Calculated properties

[HSE06+D3(BJ)] Bi4Se4IBr2Cl (Cm): hole effective mass mh* harmonically averaged over directions = 1.691 mₑ, G_VRH = 12.12 GPa, Young's modulus (Voigt–Reuss–Hill average) = 31.12 GPa, max. Γ phonon freq. (computed cell) = 189.9 1/cm, mixing enthalpy with respect to Pm Bi2Se2IBr and Pm Bi2Se2BrCl = 4.449 meV per atom, Hill-averaged Poisson ratio = 0.284
[hybrid DFT (HSE06)] TiIn6 (Fm-3m): formation enthalpy = 0.0 eV per atom
[PET-OMAD-S (machine-learned potential)] TiRuAl6 (P4/mmm): average volume per atom = 15 Å^3/atom
[hybrid DFT (HSE06)] Cs2ZnPbCl6 (Fm-3m): average volume per atom = 31 Å^3/atom
[hybrid DFT (HSE06)] Cd2Ge2AsP3 (C2), +2% [100] uniaxial strain, lateral dimensions fixed: calculated minimum vertical band gap = 1.206 eV, energy relative to the unstrained structure = 3.362 meV per atom, uniaxial tensile stress (negative in compression) = 2.296 GPa
[DFT (r2SCAN)] PbSb2O6 (lead metaantimonate) (C2/m): lowest Γ-point phonon frequency excluding acoustic modes (imaginary reported as negative) = 40.30 1/cm, mean high-frequency relative permittivity = 4.234, directionally averaged long-wavelength refractive index = 2.058; vs experimental value: PbSb2O6 (P-31m): refractive index 1.92 (at 589 nm, along c, immersion in Cargille liquids)
[WC] Rb3AuI2 (Immm): calculated bandgap energy = 3.4 eV
[DFT-PBEsol] In6P5As (P-4m2): CBM effective mass = 0.03 mₑ
[DFT (r2SCAN)] Mg3Hf4Zr2N3 (P-1): average volume per atom = 17 Å^3/atom
[SevenNet-l3i5 (machine-learned potential)] K3LuBr6 (R3): lowest Γ-point phonon frequency excluding acoustic modes (imaginary reported as negative) = 38.36 1/cm
[DFT-PBEsol] RbSr2TlI6 (R3): average volume per atom = 47 Å^3/atom
[TM] HfZrMn2Fe2P4 (C222): electronic DOS in a window of about ±0.4 eV centered on the Fermi energy = 0.612 states/eV per atom, mixing enthalpy with respect to I-4m2 ZrMnFeP2 and I-4m2 HfMnFeP2 = 1.989 meV per atom
[PET-OMat-S (machine-learned potential)] Al3SbSe2 (Immm), 0.5 GPa (remark: without LO-TO splitting): highest optical phonon frequency at Γ = 278 1/cm
[vdW-DF-cx] InSbCl6 (P312): bulk modulus K = 11 GPa
[PET-OMAD-S (machine-learned potential)] Pt5Al (P4/mmm): bulk modulus K = 240 GPa
[hybrid DFT (HSE06)] Nb2MoAl (Ama2), constrained to the W2MoAl lattice: calculated bandgap energy = 0.0 eV
[hybrid DFT (HSE06)] KCaI2Br (P1), (001) in-plane biaxial strain of +1%: calculated minimum vertical band gap = 5.057 eV
[DSH] Te2Se (P63mc), +3% uniaxial strain along [1-100]: calculated bandgap energy = 0.5 eV
[r2SCAN+D3(BJ)] BeMn2O8 (P-3m1): density = 3.024 g/cm3, ⟨dNN⟩ = 1.607 angstrom, lattice constant a = 5.139 angstrom, c-axis length = 5.928 angstrom, Be-site bond length averaged over the 6 nearest neighbours = 1.802 angstrom
[PET-MAD-S 1.6 (machine-learned potential)] SrPbF6 (strontium hexafluoroplumbate(IV)) (P312) (remark: without LO-TO splitting): highest optical phonon frequency at Γ = 539 1/cm
[hybrid DFT (HSE06)] AgAuSn8 (C222), -2% biaxial strain in the (100) plane: electronic DOS in a window of about ±0.2 eV centered on the Fermi energy = 0.413 states/eV per atom, direction-averaged in-plane stress σip (positive for tension) = -1.942 GPa
[DFT-PBEsol] HfZrCu (P4/nmm): elastic stiffness constant C33 = 165.8 GPa, elastic stiffness constant C44 = 69.88 GPa, direction-averaged Drude plasma frequency = 3.797 eV, Drude plasma frequency for light polarized in the basal plane = 4.034 eV, bare c-axis plasma frequency ωp,c = 3.274 eV, ⟨ρλ⟩ (orientational average) = 16.20 10⁻¹⁶ Ω m²
[hybrid DFT (HSE06)] Sc2TiS4 (Cmmm), constrained to the Sc2HfS4 lattice: calculated bandgap energy = 0.0 eV
[optB86b-vdW] Li2SrSiS4 (I-42m): formation enthalpy = -1.5 eV per atom
[optB86b-vdW] Ir2Co4AlGa5 (I4/mmm) (remark: doubtful: it includes the strain energy of another functional's geometry): formation enthalpy = -0.4 eV per atom
[DFT-PBEsol] Ta2O5 (tantalum(V) oxide) (Cmmm), (100) in-plane biaxial strain of +3.6%: energy relative to the unstrained structure = 50.79 meV per atom, direction-averaged in-plane stress σip (positive for tension) = 15.40 GPa
[rVV10] Sr2Ca2IBr7 (Cm): average volume per atom = 36 Å^3/atom
[HSEsol] CuTe (cupric telluride) (R3m): electronic DOS in a window of about ±0.2 eV centered on the Fermi energy = 0.507 states/eV per atom
[rVV10] ZrMoS3Te (P3m1): elastic stiffness constant C33 = 50.47 GPa, elastic stiffness constant C44 = 8.06 GPa, Hill-averaged Poisson ratio = 0.302
[DFT-PBEsol] Ti4MoWAl6 (C2/m): lowest Γ-point phonon frequency excluding acoustic modes (imaginary reported as negative) = 122.5 1/cm
[HISS] Hf2Zr4Ga3O3 (P1): average volume per atom = 16 Å^3/atom
[PET-OMat-S (machine-learned potential)] KYSSe (R3m) (remark: without LO-TO splitting): highest optical phonon frequency at Γ = 250 1/cm